Simulation summary

Crystal & Space group & System & Theory & Bulk modulus [GPa] & lab value \\
\hline
Cs$_2$CdPbBr$_6$ & P4/mmm, tetragonal & 1 + 1 superlattice & PBEsol+D3 & 34 & - \\
NaAgCl$_2$ & P4/mmm, tetragonal & 1 + 1 superlattice & BLYP & 29 & - \\
HfSnCl$_8$ & P$\bar{1}$, triclinic & 2 + 2 superlattice & PET-OMAD-S+D3(BJ) (machine-learned potential) & 14 & - \\
TaNbCN & P3 & 2 + 2 superlattice & PET-MAD-S 1.6 (machine-learned potential) & 268 & - \\
RuPtNi$_2$Si$_2$Ge$_2$ & Pm, monoclinic & 1 + 1 superlattice & MACE-MPA-0 (machine-learned potential) & 162 & - \\
Co$_2$PdPtNi$_4$ & P2/m, monoclinic & 1 + 1 superlattice & EAM (force field) & 184 & - \\
Ti4Ta2AlCrC4 & P-3m1 & 2 + 2 superlattice & PET-OMat-S (machine-learned potential) & 200 & - \\
HfGeO$_4$ & Cmmm, orthorhombic & - & SevenNet-l3i5 (machine-learned potential) & 210 & HfGeO4 (I41/a): bulk modulus = 242 GPa (high-pressure angle-dispersive powder X-ray diffraction) \\
Cd$_2$Zn$_2$Se$_2$TeS & P3m1, trigonal & 1 + 1 superlattice & MACE-MPA-0+D3(BJ) (machine-learned potential) & 51 & - \\
MgZnSe$_2$ & Pca2$_1$, orthorhombic & 2 + 2 superlattice & PET-OMat-S (machine-learned potential) & 49 & - \\
zinc-blende SiGe & F$\bar{4}$3m, cubic & 1 + 1 superlattice & SevenNet-0 (machine-learned potential) & 77 & - \\
In$_2$MnAlO$_6$ & P$\bar{3}$m1, trigonal & 2 + 2 superlattice & MACE-MPA-0 (machine-learned potential) & 169 & - \\
Cd$_2$MgZnO$_4$ & P$\bar{4}$m2, tetragonal & 1 + 1 superlattice & MACE-MPA-0 (machine-learned potential) & 102 & - \\